{"formula": "ordered Cd0.5Hg0.5Se", "sg": "P-4m2, #115", "xc": "PET-MAD-S 1.6 (machine-learned potential)", "shear modulus (Hill average) [GPa]": 13.74, "Young's modulus (Hill average) [GPa]": 37.56, "energy relative to the Pmn21 structure [meV/atom]": 0.26, "Poisson's ratio (Hill average)": 0.366, "longitudinal speed of sound in a polycrystal [km/s]": 3.127, "transverse speed of sound in a polycrystal [km/s]": 1.436}
{"formula": "yttrium indium nitride YInN2", "sg": "P4/mmm, #123", "case": "on the lattice of YScN2", "xc": "PBEsol", "shear modulus (Hill average) [GPa]": 124.4, "Young's modulus (Hill average) [GPa]": 312.1, "elastic constant C11 [GPa]": 379.9, "elastic constant C12 [GPa]": 129.8, "elastic constant C13 [GPa]": 121.0, "elastic constant C33 [GPa]": 398.4}
{"formula": "intermetallic Ti3Cu", "sg": "Pm-3n, #223", "xc": "PET-OMat-S (machine-learned potential)", "shear modulus (Hill average) [GPa]": 61.48, "Young's modulus (Hill average) [GPa]": 156.5, "elastic constant C11 [GPa]": 226.1, "elastic constant C12 [GPa]": 59.07, "elastic constant C44 [GPa]": 50.00, "Poisson's ratio (Hill average)": 0.273}
{"formula": "tausonite (strontium titanium oxide)", "expt.": "shear modulus 115 GPa, Young's modulus 285 GPa, C11 319 GPa (cubic perovskite, 298 K), C12 102 GPa (single crystal), C44 127 GPa (cubic)", "xc": "PBE", "shear modulus (Hill average) [GPa]": 108.7, "Young's modulus (Hill average) [GPa]": 268.7, "elastic constant C11 [GPa]": 312.9, "elastic constant C12 [GPa]": 97.91, "elastic constant C44 [GPa]": 109.5}
{"formula": "ordered AlP0.4As0.6", "sg": "R3m, #160", "xc": "GFN1-xTB (tight binding)", "shear modulus (Hill average) [GPa]": 32.01, "Young's modulus (Hill average) [GPa]": 83.04, "elastic constant C11 [GPa]": 119.3, "elastic constant C12 [GPa]": 47.52, "elastic constant C13 [GPa]": 38.51, "elastic constant C33 [GPa]": 126.6}
{"formula": "intermetallic CoPdNi2", "sg": "Pmm2, #25", "xc": "PET-OMat-S (machine-learned potential)", "shear modulus (Hill average) [GPa]": 69.26, "Young's modulus (Hill average) [GPa]": 183.9, "Poisson's ratio (Hill average)": 0.328, "longitudinal speed of sound in a polycrystal [km/s]": 5.282, "transverse speed of sound in a polycrystal [km/s]": 2.672, "elastic Debye temperature [K]": 388.5}
{"formula": "Ta2NbCN2", "sg": "Pm", "xc": "MACE-MPA-0 (machine-learned potential)", "shear modulus (Hill average) [GPa]": 83.14, "Young's modulus (Hill average) [GPa]": 226.3}
{"formula": "manganese cadmium sulfide MnCd2S3", "sg": "I-4m2, #119", "xc": "MACE-MPA-0 (machine-learned potential)", "shear modulus (Hill average) [GPa]": 13.56, "Young's modulus (Hill average) [GPa]": 37.43, "highest zone-centre vibration of the computed cell [cm⁻¹]": 282.4, "Poisson's ratio (Hill average)": 0.380, "longitudinal speed of sound in a polycrystal [km/s]": 4.080, "transverse speed of sound in a polycrystal [km/s]": 1.796}
{"formula": "cubic germanium monotelluride", "expt.": "GeTe (R3m): shear modulus 23.4 GPa (ultrasonic pulse-echo time of flight), Poisson's ratio 0.27 (resonant ultrasound spectroscopy at room temperature); GeTe (rhombohedral, R3m): Young's modulus 58.5 GPa (ceramic, 300 K, derived from ultrasonic sound velocities)", "xc": "CHGNet 0.3.0 (machine-learned potential)", "shear modulus (Hill average) [GPa]": 4.79, "Young's modulus (Hill average) [GPa]": 13.88, "elastic constant C11 [GPa]": 54.05, "elastic constant C12 [GPa]": 40.40, "elastic constant C44 [GPa]": 3.77, "Poisson's ratio (Hill average)": 0.449}
{"formula": "Hg6TeS2Se3", "sg": "C2", "xc": "Stillinger-Weber (force field)", "shear modulus (Hill average) [GPa]": 19.39, "Young's modulus (Hill average) [GPa]": 52.04, "Poisson's ratio (Hill average)": 0.342, "longitudinal speed of sound in a polycrystal [km/s]": 3.157, "transverse speed of sound in a polycrystal [km/s]": 1.548, "elastic Debye temperature [K]": 170.7}
{"formula": "SnOS", "sg": "P213, #198", "xc": "MACE-MPA-0 (machine-learned potential)", "shear modulus (Hill average) [GPa]": 10.38, "Young's modulus (Hill average) [GPa]": 29.98, "elastic constant C11 [GPa]": 123.7, "elastic constant C12 [GPa]": 70.20, "elastic constant C44 [GPa]": 4.82, "Poisson's ratio (Hill average)": 0.443}
{"formula": "AlB3N3P", "sg": "Pmm2, #25", "xc": "PBE+D3(BJ)", "shear modulus (Hill average) [GPa]": 61.23, "Young's modulus (Hill average) [GPa]": 153.4, "Poisson's ratio (Hill average)": 0.253}
{"formula": "SnSiGe2O8", "sg": "C2/c", "xc": "MACE-MPA-0 (machine-learned potential)", "shear modulus (Hill average) [GPa]": 127.9, "Young's modulus (Hill average) [GPa]": 319.7, "highest zone-centre vibration of the computed cell [cm⁻¹]": 800.7, "energy relative to the P-1 order [meV/atom]": 0.247, "Poisson's ratio (Hill average)": 0.250, "longitudinal speed of sound in a polycrystal [km/s]": 8.096}
{"formula": "ordered Mg0.75Hg0.25S0.75Se0.25", "sg": "Pm, #6", "xc": "PET-OMat-S+D3(BJ) (machine-learned potential)", "shear modulus (Hill average) [GPa]": 15.95, "Young's modulus (Hill average) [GPa]": 43.65, "Poisson's ratio (Hill average)": 0.369, "longitudinal speed of sound in a polycrystal [km/s]": 4.437, "transverse speed of sound in a polycrystal [km/s]": 2.024, "elastic Debye temperature [K]": 235.7}
{"formula": "calcium ruthenium trioxide", "sg": "Imma, #74", "xc": "MACE-MPA-0 (machine-learned potential)", "shear modulus (Hill average) [GPa]": 45.34, "Young's modulus (Hill average) [GPa]": 124.5, "highest zone-centre vibration of the computed cell [cm⁻¹]": 591.2}
{"formula": "cubic barium tin oxide", "sg": "Pm-3m, #221", "case": "started as P4mm", "expt.": "shear modulus 99.9 GPa (cubic, ceramic, 298 K, about 95% dense), Young's modulus 244 GPa (cubic, ceramic, 298 K, about 95% dense)", "xc": "MACE-MPA-0+D3(BJ) (machine-learned potential)", "shear modulus (Hill average) [GPa]": 87.54, "Young's modulus (Hill average) [GPa]": 217.4, "elastic constant C11 [GPa]": 264.3, "elastic constant C12 [GPa]": 78.50, "elastic constant C44 [GPa]": 84.14, "energy relative to the Pm-3m structure [meV/atom]": 0.00}
{"formula": "ordered Sn0.5Ge0.5S", "sg": "Cm, #8", "xc": "PET-OMat-S (machine-learned potential)", "shear modulus (Hill average) [GPa]": 19.66, "Young's modulus (Hill average) [GPa]": 49.55, "Poisson's ratio (Hill average)": 0.260, "longitudinal speed of sound in a polycrystal [km/s]": 3.657, "transverse speed of sound in a polycrystal [km/s]": 2.082, "elastic Debye temperature [K]": 240.9}
{"formula": "SiGe", "sg": "Pmma", "xc": "LDA", "shear modulus (Hill average) [GPa]": 61.34, "Young's modulus (Hill average) [GPa]": 148.6}
{"formula": "ordered AlP0.75As0.25", "sg": "Amm2, #38", "xc": "PET-OMAD-S (machine-learned potential)", "shear modulus (Hill average) [GPa]": 40.35, "Young's modulus (Hill average) [GPa]": 103.4}
{"formula": "In3P2As", "sg": "I-4m2, #119", "xc": "MACE-MPA-0 (machine-learned potential)", "shear modulus (Hill average) [GPa]": 26.14, "Young's modulus (Hill average) [GPa]": 69.01, "elastic constant C11 [GPa]": 105.0, "elastic constant C12 [GPa]": 33.55, "elastic constant C13 [GPa]": 52.77, "elastic constant C33 [GPa]": 86.84}
{"formula": "trilithium arsenide", "sg": "Fm-3m, #225", "xc": "PBE", "shear modulus (Hill average) [GPa]": 32.36, "Young's modulus (Hill average) [GPa]": 76.10, "elastic constant C11 [GPa]": 57.69, "elastic constant C12 [GPa]": 29.82, "elastic constant C44 [GPa]": 56.26}
{"formula": "Sc2Ga2YN5", "sg": "I-4m2", "xc": "SevenNet-l3i5 (machine-learned potential)", "shear modulus (Hill average) [GPa]": 51.45, "Young's modulus (Hill average) [GPa]": 138.3, "elastic constant C11 [GPa]": 240.8, "elastic constant C12 [GPa]": 72.73, "elastic constant C13 [GPa]": 126.7, "elastic constant C33 [GPa]": 197.0}
{"formula": "Ti2ZrTaSi4", "sg": "Pm", "xc": "PET-OMat-S (machine-learned potential)", "shear modulus (Hill average) [GPa]": 96.90, "Young's modulus (Hill average) [GPa]": 240.6}
{"formula": "gold nickel boride AuNiB", "sg": "Pmn21, #31", "xc": "SevenNet-l3i5 (machine-learned potential)", "remark": "doubtful: it relaxed to a cell whose proportions differ from the given one's by over 8%", "shear modulus (Hill average) [GPa]": 39.69, "Young's modulus (Hill average) [GPa]": 110.8, "Poisson's ratio (Hill average)": 0.397, "longitudinal speed of sound in a polycrystal [km/s]": 4.380, "transverse speed of sound in a polycrystal [km/s]": 1.814, "elastic Debye temperature [K]": 265.2}